At the PBEsol level, Cu$_{2}$HgGeS$_{2}$Te$_{2}$ in C2 (-1% biaxial strain parallel to (010)) shows an energy relative to the unstrained structure of 0.992 meV per atom and an average of the two in-plane principal stresses (tension taken as positive) of -0.694 GPa.
According to r²SCAN, TiGeO$_{4}$ in P2/c has a V/N of 9.7 A^3/atom.
According to r²SCAN, SrCuO$_{6}$I in P312 (+1.5% [1-100] uniaxial strain, lateral dimensions fixed) (remark: doubtful: two programs disagree under PBEsol) has a calculated band gap of 1.15 eV.
At the rigid-ion Morse (force field) level, TiSnO$_{4}$ in I4$_{1}$md shows a V/N of 11.2 A^3/atom.
At the r²SCAN level, CsClF$_{6}$ in R-3 (+1.6% biaxial strain parallel to (0001)) shows a lowest q = 0 optical phonon frequency ν$_{opt}$ (minus sign if imaginary) of 51.46 1/cm, an average high-frequency dielectric constant of 2.372, a long-wavelength index of refraction (isotropic average) of 1.540 and a linear birefringence (e-ray index minus o-ray index) of 0.022.
At the PBEsol level, Sc3As2S in Immm (-2% biaxial strain in the (100) plane) shows a V/N of 18.4 A^3/atom.
According to HSE06, indium(II) sulfide in Pnnm (under biaxial strain of +1% in the (100) plane, other dimensions fixed) has a calculated E$_{g}$^dir of 2.487 eV. As measured, unstrained InS (Pnnm) has a smallest direct gap of 2.45 eV (single crystal, 290 K, electroreflectance).
At the r²SCAN level, Hf2MnRu in Fm-3m (on the lattice of Ta2MnRu) (remark: without LO-TO splitting) shows a highest phonon wavenumber at q = 0 (without LO–TO splitting) of 246 1/cm.
According to SevenNet-0 (machine-learned potential), La$_{6}$N$_{2}$O$_{2}$SeS$_{3}$ in Cm has a polycrystalline shear wave velocity of 2.375 km s⁻¹ and a Debye temperature Θ$_{D}$ from the average sound velocity of 275.6 K.
At the PET-OMat-S (machine-learned potential) level, MgZrRuRh in F-43m shows an E$_{f}$ of -0.55 eV/atom.
At the PET-OMat-S (machine-learned potential) level, GaB3As2BiSb in Cm shows a Hill-averaged shear modulus G$_{H}$ of 47.06 GPa, a modulus of elasticity (Hill average) of 117.3 GPa, a Poisson's ratio from the Hill-averaged bulk and shear moduli of 0.246, a polycrystalline longitudinal sound velocity of 4.731 km s⁻¹, a polycrystalline shear wave velocity of 2.745 km s⁻¹ and a Debye temperature Θ$_{D}$ from the average sound velocity of 337.7 K.
At the PBEsol level, MgBe$_{4}$S$_{2}$Se$_{3}$ in R3m (remark: without LO-TO splitting) shows a highest phonon wavenumber at q = 0 (without LO–TO splitting) of 614 1/cm.